Simulation summary

(11-20) Zr4InC2S surface in P-6m2, no. 187, 5.0 Å thin film; DFT (r2SCAN); surface energy γ: 2.17 J m-2
intermetallic TaNb14Mo in P4/mmm, no. 123, V_{Nb}⁰ defect (site 5 of 5), 32-atom supercell, referenced to the pure elements; hybrid DFT (HSE06) (remark: doubtful: it includes the strain energy of another functional's geometry); formation enthalpy: 2.97 eV
sodium calcium chromium hydride NaCaCrH6 in F-43m, no. 216, V_{Cr}⁰ defect, supercell size: 36 atoms; DFT (PBEsol); largest displacement of a host atom: 2.159 angstrom
(0001) intermetallic Ni2Sn3 surface in P6_3/mmc, no. 194, 6.2 Å thin film; DFT (PBEsol); surface energy γ: 0.91 J m-2
(1 1 0) intermetallic Hf3Co2Cu surface in P4/mmm, no. 123, 6.7 Å thin film; DFT (r2SCAN); work function Φ: 3.95 eV
GaAl4P2As3 in Imm2, no. 44; DD-r2SCANH; theoretical largest spacing between adjacent energy levels near the Fermi level: 2.209 eV; theoretical energy separation between the highest filled and lowest empty states: 2.209 eV
strontium indium phosphide SrInP in P4/nmm, no. 129; DFT (PBEsol); DOS near EF (about ±0.4 eV): 0.307 states/eV per atom; modulus of rigidity (Hill average): 25.20 GPa; aggregate Young's modulus Y (VRH): 62.42 GPa; elastic tensor component C11: 74.46 GPa; elastic tensor component C12: 37.23 GPa; elastic tensor component C13: 10.46 GPa
lanthanum tin oxide La6SnO12 in R-3, no. 148, La_{i}⁰ defect, supercell size: 38 atoms; AM05; DOS near EF (about ±0.4 eV): 0.760 states/eV per atom
Al2B4AsP3Sb2 in Cm, no. 8; DFT (PBEsol); volume: 16.9 Å3/atom
intermetallic U2Pt2In in P4/mbm, no. 127; DFT (PBEsol) (remark: not the ground state); unit cell dimension a: 7.693 angstrom; c-axis length: 3.572 angstrom; volumetric mass density: 15.41 g/cm³; avg. NN distance rNN: 2.838 angstrom; minimum atomic pair distance r_min: 2.798 angstrom [measured: a = 7.654, c = 3.725 Å (tetragonal U3Si2-type, ceramic, diffraction)]
AgCu2PS4 in Pmn21, Pd substituting for Cu, 25% Pd; r2SCAN+D3(BJ); theoretical largest spacing between adjacent energy levels near the Fermi level: 0.982 eV; theoretical energy separation between the highest filled and lowest empty states: 0.203 eV
ordered Sn0.8Ge0.2Se2 in P-3m1, no. 164, Pb_{Sn} defect (site 2 of 2), substitution level 1/12; rVV10 (remark: doubtful: it relaxed to a cell whose proportions differ from the given one's by over 8%); DOS near EF (about ±0.4 eV): 0.349 states/eV per atom